Compound, Space group, System, Functional, Remark, Result, lab value
amorphous phase of InGaZnO₄ (3 K/ps quench), -, "O atom (neighbours Ga at 1.87 Å (which has 5 O), Zn at 1.95 Å (4 O), In at 2.18 Å (6 O); 3.51 Å from the defect) at an O vacancy holding one H (charge -1; as H on metal; the missing O was bonded to 1 In, 1 Ga and 1 Zn; nearest metals In at 1.7 Å, Ga at 1.8 Å, Zn at 2.1 Å, Zn at 2.8 Å and Ga at 3.1 Å)", DFT-r2SCAN, "not checked against measurements; a learned potential made the glass; metals trap two of the electrons, and in HSE06 such forms are almost never as stable as charge +1; without the cell's charged background, about 0.2 eV higher per unit of positive charge; with the core hole its sign may differ", "O 1s binding energy shift in the initial-state approximation, relative to the O mean in the pristine film -0.17 eV; initial-state O 1s core-level binding energy shift relative to the same atom in the defect-free structure -0.55 eV", -
the reaction CH3NC(CH3)NC* + O* → CH2NC(CH3)NC* + OH* on Ni(111), -, -, RPBE//rev-vdW-DF2, -, activation barrier with respect to the separately adsorbed reactants 1.32 eV, -
amorphous In-Ga oxide (In:Ga = 3:1), -, "In atom (bonded to 5 O; 3.85 Å from the defect) at an O vacancy (charge +2; the missing O was bonded to 2 In and 1 Ga; nearest metals In at 2.1 Å, Ga at 2.4 Å, In at 2.8 Å, In at 3.1 Å and In at 3.5 Å)", DFT-r2SCAN, "such values missed their lab check, which had only other elements; a learned potential made the glass; includes a lasting rearrangement of the glass", ¹¹⁵In NMR quadrupolar coupling parameter C_Q 234 MHz; asymmetry parameter η of the electric field gradient tensor 0.31, -
Zr adatom on free-standing graphene with a divacancy having 4 edge C atoms substituted by O, -, at the site where it adsorbs, r²SCAN+rVV10, this method missed its lab check, out-of-plane distance from the center plane of the sheet 0.38 Å, -
amorphous Ga-Zn mixed oxide with a molar Ga-to-Zn ratio of 2:1, -, "O atom (neighbours Ga at 1.88 Å (which has 4 O), Ga at 1.91 Å (3 O), Ga at 1.94 Å (5 O); 2.55 Å from the defect) at an O vacancy (charge +1; the missing O was bonded to 2 Ga and 1 Zn; nearest metals Ga at 1.5 Å, Zn at 2.3 Å, Ga at 2.4 Å, Ga at 3.0 Å and Ga at 3.1 Å)", HSE06 on r²SCAN geometries, a learned potential made the glass; this form is never the stable one in HSE06, spin-up minus spin-down s-electron count in the atomic PAW sphere 0.010 electrons; p-orbital spin population in the atom's PAW sphere 0.059 electrons, -
diamond cubic Si, Fd3̄m, "C_{Si}–Crᵢ pair, charge 0, spin 2, about Cs symmetry, nucleus: Cr with 1 C at 2.08 Å and 8 Si at 2.39 to 2.95 Å, part of the defect and with the most spin", DFT-HSE06, "transition-metal guests' couplings missed their lab check; the orbital term is left out, and may be large", ⁵³Cr principal hyperfine coupling constant (smallest in magnitude) 5.71 MHz; intermediate-magnitude principal value of the ⁵³Cr hyperfine tensor 12.2 MHz; ⁵³Cr A-tensor principal component of largest magnitude 14.8 MHz; core contribution to the hyperfine constant A_iso(⁵³Cr) 49.2 MHz, -
ScIr3B4, P63/m, r2SCAN structure, r²SCAN + Boltzmann transport with a constant mean free path, this method missed its lab check, n_H(295 K) from the magnitude of the mean Hall coefficient 0.265 ×10²² cm⁻³; Hall-effect mobility at 295 K per nm of carrier mean free path 4.39 cm²/(V s), -
NiAl, Pm-3m, "(501) surface, unreconstructed, vicinal to Al-ended (100), second lowest-energy edge termination in PBEsol at midway chemical potentials, whose least coordinated atom is Al with 6 neighbours, with 0.5 more Al atoms per period than the crystal and its terraces would have", RPBE on rescaled PBEsol geometries, not checked against measurements, work function 4.0 eV, "NiAl (CsCl structure (B2), Pm-3m): work function 4.81 eV ((110) face, photoemission low-energy cutoff)"
Pt(CH3)(CO)2 adsorbed on Si-terminated PtSi(011) (axes b < a < c), -, -, optB88-vdW//rev-vdW-DF2, the same calculation in rev-vdW-DF2 missed its lab check, "formation energy taking Pt(s), CH₄(g), H₂O(g) and H₂(g) as the reference states 3.85 eV", -
"amorphous mixed oxide of indium, gallium and zinc in the atomic proportions 2:1:1", -, "O atom (bonded to 3 In and 1 Ga; 3.54 Å from the defect) at interstitial H (charge -1; as a hydroxyl; nearest metals In at 2.5 Å, In at 2.7 Å, Zn at 2.8 Å, Zn at 2.8 Å and In at 2.9 Å)", DFT-r2SCAN, "not checked against measurements; a learned potential made the glass; the structure isn't a minimum in HSE06; metals trap two of the electrons, and in HSE06 such forms are almost never as stable as charge +1; includes a lasting rearrangement of the glass; without the cell's charged background, about 0.2 eV higher per unit of positive charge; with the core hole its sign may differ", "O 1s binding energy shift in the initial-state approximation, relative to the O mean in the pristine film 0.55 eV; initial-state O 1s core-level binding energy shift relative to the same atom in the defect-free structure 0.27 eV", -
"a 5-atom Al cluster on 4H-SiC(0001), with one H on each top Si atom", -, "lowest form found, unreacted with the surface", r²SCAN+rVV10, "this method missed its lab check; a larger cell may hold a lower, longer shape; rests on an intact structure that is metastable against reacting with the surface", "energy per atom to break the cluster up completely into isolated adatoms on the surface 1.65 eV; adatom detachment energy (one atom, final state an isolated adatom) 2.44 eV; energy per atom above the bulk-metal reference 1.79 eV; per-atom atomisation energy of the adsorbed cluster into gas-phase atoms, leaving the clean slab 1.95 eV; fragmentation energy into adsorbed clusters of 3 and 2 atoms 3.11 eV", -
gas-phase ion-pair formation e⁻ + IrCp(py) → IrCp⁻ + pyridine⁺ + e⁻, -, py: pyridine, r²SCAN-D4//ωB97X-D3(BJ), not checked against measurements, thermochemical threshold at 0 K 11.14 eV, -
a Si dangling bond (backed by three N) near the interface of Si3N4 on the polar faces of Al0.25Ga0.75N, -, "1.0 Å into the amorphous Si3N4 from interface 2, the N face, (000-1), of Al0.25Ga0.75N against Si3N4, total charge 0, reaction: Si• + HF → Si-F + H", DFT-r2SCAN, "one path at one site in one model; the released atom ends up bonded, not free; not checked against measurements", "ΔE(∞), reactants and products each at infinite separation -0.75 eV", -
O₃ adsorbed on the clean β-Si₃N₄(0001) surface, -, "molecular adsorption, coverage 0.67 nm⁻²", r²SCAN+rVV10, "the surface is metastable, as it has a lower form; at best metastable, as a reacted form is lower in r2SCAN+rVV10", "shortest interfacial O-Si bond, adsorbate O to substrate Si 1.69 Å; largest change in O-O bond length on adsorption 0.296 Å", -
"fluorinated alpha-Al₂O₃(0001), 15.3 F/nm²", -, "ligand transfer F* + SiCl3(CH3) → Cl* + SiFCl2(CH3), which hands Cl to a top Al atom (originally bonded to 3 O and 3 F), A = 1.37 nm² per surface cell", RPBE//r²SCAN+rVV10, not checked against measurements; a surface atom is also pulled from its site, "reaction energy from the separated reactants to the adsorbed products, before desorption 1.70 eV", -
wurtzite-structure GaN with 16.7% of its cation sites occupied by B, -, "(0001) thin film under +1% biaxial strain, one quasirandom Ga₄₀B₈N₄₈ supercell", DFT-r2SCAN, the same calculation in r2SCAN+rVV10 missed its lab check, "high-frequency dielectric constant perpendicular to the c axis 5.42; extraordinary component of the high-frequency dielectric tensor, E ∥ c 5.58", -
product complex of the gas-phase protolysis Ru(EtCp)(dmpd) + N2H4 → Ru(NH2NH)(EtCp) + Hdmpd, -, "singlet; Hdmpd: 2,4-dimethyl-1,3-pentadiene, dmpd: 2,4-dimethylpentadienyl", ωB97X-D3(BJ), -, H-C internuclear distance for the bond formed in going from reactants to products 1.10 Å; MBO of the H–C bond that forms in the reaction 0.95, -
gaseous Ti(OMe), -, name: methoxotitanium, ωB97M-V//ωB97X-D3(BJ), -, Ti 4s character of the excess-electron orbital in the relaxed anion 78 %; fraction of the relaxed anion's excess-electron orbital outside the occupied free-atom shells 17 %; rms radius of the anion orbital holding the extra electron after geometry relaxation 2.7 Å, -
alpha-TeO2, P41212, Cr on Te's site, DD-RSH-CAM, this method missed its lab check on levels, "zero-phonon line energy E_ZPL for capture of a hole by the defect with charge -2 3.09 eV; relaxation energy E_rel (hole capture, initial charge -2) 1.53 eV; mean phonon energy ħω for hole capture at q = -2 63 meV; Huang–Rhys factor (lower bound) for hole capture in the -2 charge state 24.5; classical barrier ΔE_b for non-radiative hole capture in the -2 charge state 0.40 eV; PL peak position for radiative hole capture by the -2 charge state 1.56 eV", -
gaseous IrCl, -, name: iridium monochloride, ωB97X-D3(BJ), -, Ir–Cl interatomic distance 2.179 Å, -
polar orthorhombic (Pca21) HfO2 with Y on 6.25% of the cation sites and Nb on 6.25% of the cation sites, -, "stress-free, one quasi-random Hf28Y2Nb2O64 cell, uniform polarization reversal through the tetragonal structure", DFT (LDA), not checked against measurements, "transition-state energy for polarization switching, relative to the initial polar state 60.2 meV per formula unit; energy difference between the reversed and initial states at fixed dopant positions -3.0 meV per formula unit; P_s = ΔP/2 along the c axis 56.6 μC/cm2", -
perovskite SrHfO3 with 2 Y for Sr and 1 Sr vacancy in 8 formula units, -, "lowest arrangement found, stress-free, space group Pm, pseudocubic axes a ≤ b ≤ c", DFT-PBEsol, not checked against measurements, "a-axis lattice constant 4.012 Å; cell length b 4.036 Å; cell length c 4.047 Å; cell volume per formula unit 65.52 Å^3; average cation–anion–cation bond angle between linked octahedra 152.1 °; largest deviation of α, β or γ from 90° 1.1 °", -
isolated Mo adatom on Mo(110) with in-surface Cu at a concentration of 1/4 ML, -, -, RPBE, the same calculation in r2SCAN+rVV10 missed its lab check on metal adatoms; the added element's arrangement is assumed, atomic adsorption energy with respect to the isolated atom (negative means binding) -4.583 eV, -
gas-phase reaction MoCl6 + H2O → MoCl5(OH) + HCl, -, -, ωB97M(2)//PBE0-D3(BJ), not checked against measurements; the barrier from the reactants' complex may be much higher, "Δ‡H (one step, 298 K, from separated reactants) 73.8 kJ/mol", -
amorphous In-Ga mixed oxide with a molar In-to-Ga ratio of 1:5, -, "Ga atom (neighbours O at 1.81, 1.85, 1.90 and 2.00 Å; nearest metal Ga at 2.98 Å; 2.03 Å from the defect) at an O vacancy (charge +1; the missing O was bonded to 1 In and 2 Ga; nearest metals Ga at 1.8 Å, Ga at 2.0 Å, In at 2.1 Å, Ga at 3.6 Å and Ga at 3.6 Å)", DFT-r2SCAN, not checked against measurements; a learned potential made the glass; this method's Ga and In couplings were 30 to 70% too small in two measured radicals; the isotropic part lacks core polarization; this form is never the stable one in HSE06, Fermi contact term of the ⁶⁹Ga nucleus 66.7 MHz; principal ⁶⁹Ga hyperfine coupling constant of smallest magnitude 59.0 MHz; ⁶⁹Ga hyperfine principal value (intermediate in magnitude) 60.6 MHz; largest-magnitude principal value of the ⁶⁹Ga hyperfine tensor 80.7 MHz, -
electron-impact cracking of TaF₅(C₂H₄) gas to TaF₅⁺ + C₂H₄ + 2e⁻, -, -, B2GP-PLYP-D3(BJ)//ωB97X-D3(BJ), not checked against measurements, thermochemical threshold at 0 K 13.85 eV, -
CoH₂Cl → CoH₂ + Cl (gas phase), -, -, ωB97M-V//ωB97X-D3(BJ), "not checked against measurements; a ground state's spin is unsure; a species has a lower, rearranged form", BDE(0 K) 2.27 eV, -
zinc-blende AlAs, -, "Pd_{Al} center, optimal growth conditions for doping, Pd at -0.75 eV and Al at -1.11 eV on a chemical-potential scale where the pure elements are 0", r²SCAN with HSE06 band edges, an unsure finite-size correction; not checked against measurements, "E_f(q = -3, E_F = E_VBM) 7.81 eV", -
the aqueous cleavage of the Si-O bond of Si(OH)2-O in the ring Si(OH)2O(SiH2O)4 (a cluster model of SiO2) by HF2⁻, -, "3 further explicit waters, etchant at 1 mol/L, associative path", ωB97M-V/C-PCM//B3LYP-D4, this method missed its lab check, "reactant-complex free energy at 25 °C, referenced to the free reactants 2.3 kJ/mol; Gibbs free energy change at 25 °C from the separated reactants to transition state 1 (Si-F bond-forming step) 36.8 kJ/mol; G_rel of the 1st intermediate (adduct, T = 25 °C, referenced to separated reactants) 16.7 kJ/mol; ΔG(TS2, 2 H transfers) vs. separated reactants at 25 °C 49.1 kJ/mol; Gibbs free energy of the second intermediate (adduct) relative to the separated reactants at 25 °C 32.3 kJ/mol; relative Gibbs energy of TS3 (Si-O scission, 25 °C, separated reactants = 0) 36.9 kJ/mol", -
Rh₂Si, Pnma, "(111) surface, outer planes as cut: Rh/Si/Si/Rh at depths of 0.0/0.1/0.3/0.9 Å, axes: 5.5 × 3.9 × 7.4 Å", RPBE//rev-vdW-DF2, not checked against measurements, specific surface energy 1.9 J/m2, -
unsupported 8-cation-layer ZrO₂ (100) slab cleaved from the tetragonal P42/nmc phase, -, "planes indexed using lattice constants 3.6, 3.6, 5.2 Å, after adsorption of 1 NH₃ on each face of the 37 Å² cell", one-shot HSE06 on r²SCAN+rVV10 orbitals and geometries, not checked against measurements, bulk energy of the parent phase with respect to monoclinic P21/c bulk 96.6 meV per cation, -
an O vacancy near the interface of amorphous Al2O3 on amorphous SiO2, -, "1.2 Å into the amorphous Al2O3 from interface 2, at a site bonded to 2 Al", DFT-HSE06, one site in one model, M_tot (spin) for charge state 0 0.00 μ_B; smallest Al-Al interatomic distance across the vacant site (charge state 0) 2.65 Å, -